Computed values

GeSiO4 in Cm, monoclinic, Cm ordered phase, 50% dissimilar pairs by PBEsol => V/N 18.6 A^3/atom
Rh3Ga in I4/mmm by PBEsol => V/N 13.7 A^3/atom
InAl3Te4 in P63mc by r2SCAN+D3(BJ) => V/N 32.3 A^3/atom
Sr3Cu2O5 in Immm, orthorhombic by r2SCAN => V/N 14.0 A^3/atom
Cd3Hg2S3Te2 in I-4m2, tetragonal, +2.4% uniaxial strain parallel to [001] by SOGGA11 => V/N 32.4 A^3/atom
BiNbO4 in C2/c, +0.75% biaxial strain in the (010) plane by SevenNet-l3i5 (machine-learned potential) => V/N 13.8 A^3/atom; vs experiment: unstrained BiNbO4 (P-1): volume = 13.55 Å³/atom (diffraction)
RuCu3Al6 in P3m1, trigonal by HSE06 => V/N 15.0 A^3/atom
fcc Rn, initial structure: fcc by BEEF-vdW => V/N 80.3 A^3/atom
Hf4Zr2FeAs2 in Amm2, orthorhombic, -1% uniaxial strain parallel to [010] by HSE06 => V/N 18.8 A^3/atom
Al2B6N5P3 in P3m1, -1% uniaxial strain along [1-100] by r2SCAN => V/N 9.2 A^3/atom
Ag5Au2 in C2/m, monoclinic, (100) biaxial strain, ε = -1% by EAM (force field) => V/N 16.9 A^3/atom
TiW in P4_2/mmc, tetragonal by EAM (force field) => V/N 16.9 A^3/atom
Gd3Co2Zn in P4/mmm, tetragonal by HSE06 => V/N 22.2 A^3/atom
CoNi2Ag3Al6 in Pm, monoclinic by PBEsol => V/N 13.7 A^3/atom
Mn3Si in Fm-3m, -0.5% uniaxial strain along [111] by MACE-MPA-0 (machine-learned potential) => V/N 10.8 A^3/atom; vs experiment: unstrained Mn3Si (Fm-3m): volume = 11.67 Å³/atom (diffraction)
Hf5N4 in I4/m, tetragonal, (110) biaxial strain, ε = -1.2% by CHGNet 0.3.0 (machine-learned potential) => V/N 12.8 A^3/atom
LaCoZn in P-62m by PBEsol => V/N 18.3 A^3/atom
Al4ZrGeS10 in Amm2, orthorhombic by PET-OMAD-S (machine-learned potential) => V/N 20.5 A^3/atom
lithium hexafluorotitanate in P4_2/mnm, tetragonal, P = 3 GPa by PBEsol => V/N 10.1 A^3/atom; vs experiment: Li2TiF6 (P42/mnm) at ambient pressure: volume = 10.64 Å³/atom (diffraction)
Fe2Mn in C2/m, monoclinic, -1.5% uniaxial strain parallel to [010] by PBEsol => V/N 10.3 A^3/atom
BaHfV2O8 in P-3m1, trigonal by PBEsol => V/N 16.3 A^3/atom
Zr2WTi2C5 in R3m, rhombohedral, +1% uniaxial strain parallel to [0001] by PBEsol => V/N 11.1 A^3/atom
Zr4Ag3Au5 in I4mm, tetragonal by EAM (force field) (remark: doubtful: it relaxed to a cell whose proportions differ from the given one's by over 8%) => V/N 19.6 A^3/atom
TaNbNi3 in P4mm, tetragonal by PET-OMat-S (machine-learned potential) => V/N 13.8 A^3/atom